First-principles data

defect chalcopyrite zinc indium selenide was studied in r2SCAN+D3(BJ) (remark: doubtful: it includes the strain energy of another functional's geometry), where its energy of formation equals -0.7 eV per atom. orthorhombic Na2NiAs2 [Cmcm] was studied in DFT-LDA, where its energy of formation equals -0.4 eV per atom. Within rev-vdW-DF2, Ge2TeSe [Pmc21] is found to have an energy of formation of -0.1 eV per atom. Within rev-vdW-DF2, trigonal Mo2SSe3 [P3m1] (remark: doubtful: it includes the strain energy of another functional's geometry) is found to have an energy of formation of -0.7 eV per atom. Within DFT-LDA, ScSb3Se2Te4 [R3m] is found to have an energy of formation of -0.5 eV per atom. trigonal InGaP2 [P3m1] was studied in DFT (PBEsol), where its energy of formation equals -0.3 eV per atom. orthorhombic HfTiGe2 [Amm2] was studied in DFT (PBE), where its energy of formation equals -0.4 eV per atom. Within DFT (r2SCAN), NiAs-type palladium monoantimonide (remark: doubtful: it includes the strain energy of another functional's geometry) is found to have an energy of formation of -0.4 eV per atom. trigonal K3DyV2O8 [P-3m1] was studied in PBE+U, where its energy of formation equals -2.7 eV per atom. In the lab, CuGaSe2 (I-42d) shows a formation enthalpy of -316.6 kJ/mol. chalcopyrite copper gallium selenide was studied in DFT (r2SCAN) (remark: doubtful: it includes the strain energy of another functional's geometry), where its energy of formation equals -0.6 eV per atom. Within MACE-MPA-0 (machine-learned potential), Ta2Mo2Co11Ni [Amm2] is found to have an energy of formation of -0.1 eV per atom. Within DFT (PBEsol), monoclinic NaBiZrTiO6 [Cm] (remark: doubtful: it includes the strain energy of another functional's geometry) is found to have an energy of formation of -2.5 eV per atom. Within PET-OMAD-S+D3(BJ) (machine-learned potential), trigonal HgZnSeTe [P3m1] is found to have an energy of formation of -0.2 eV per atom. Within DFT (PBEsol), monoclinic Hf4VCr2N7 [C2/m] is found to have an energy of formation of -1.3 eV per atom. Within rev-vdW-DF2, trigonal Pd2AuIn2 [P3m1] (remark: doubtful: it includes the strain energy of another functional's geometry) is found to have an energy of formation of -0.4 eV per atom. Within DFT (r2SCAN), trigonal Ag2AuSn [P3m1] is found to have an energy of formation of 0.1 eV per atom. CaCu5-type ThIr5 was studied in PET-OMat-S (machine-learned potential), where its energy of formation equals -0.4 eV per atom. Within DFT (PBEsol), monoclinic Nb3VO8 [P2/m] (remark: doubtful: it includes the strain energy of another functional's geometry) is found to have an energy of formation of -2.6 eV per atom. tetragonal Hf2RuNi [P4/mmm] was studied in DFT (PBE), where its energy of formation equals -0.6 eV per atom. Al4Hf3C6 [R-3m] was studied in PET-OMAD-S (machine-learned potential), where its energy of formation equals -0.5 eV per atom. Within PET-OMAD-S (machine-learned potential), Hf3As2S3 [P-62m] is found to have an energy of formation of -1.2 eV per atom. Within WC, tetragonal Cs2LiGaI6 [P4/mmm] is found to have an energy of formation of -1.4 eV per atom. hexagonal CrSe2 (chromium diselenide) [P6_3/mmc] was studied in DFT-LDA (remark: doubtful: it includes the strain energy of another functional's geometry), where its energy of formation equals -0.5 eV per atom. Measurements on NiSi (Pnma) find a formation enthalpy of -86.3 kJ/mol, or -0.447 eV/atom. Within DFT-LDA, orthorhombic NiSi (nickel monosilicide) [Pmmn] is found to have an energy of formation of -0.5 eV per atom. Within revPBE, TiIrSi2 [Pmn21] (remark: doubtful: it includes the strain energy of another functional's geometry) is found to have an energy of formation of -0.6 eV per atom. Within SevenNet-l3i5 (machine-learned potential), orthorhombic HfVSiGe [Pmm2] (remark: doubtful: it relaxed to a cell whose proportions differ from the given one's by over 8%) is found to have an energy of formation of -0.4 eV per atom. Within MACE-MPA-0 (machine-learned potential), monoclinic SnSiN2O [Cc] is found to have an energy of formation of -1.0 eV per atom. Within PBE+D3(BJ), trigonal AuBiPF [P3m1] is found to have an energy of formation of -0.4 eV per atom. cubic SrPbTi2O6 [Fm-3m] was studied in DFT (PBE), where its energy of formation equals -2.7 eV per atom. B2 CoFe [Pm-3m] was studied in DFT-LDA, where its energy of formation equals 0.0 eV per atom. Within LAK, Mg2Zn3O5 [R3m] (remark: doubtful: it includes the strain energy of another functional's geometry) is found to have an energy of formation of -2.3 eV per atom. Within DFT (PBEsol), trigonal ZrSi7C8 [P3m1] (remark: doubtful: it includes the strain energy of another functional's geometry) is found to have an energy of formation of -0.2 eV per atom.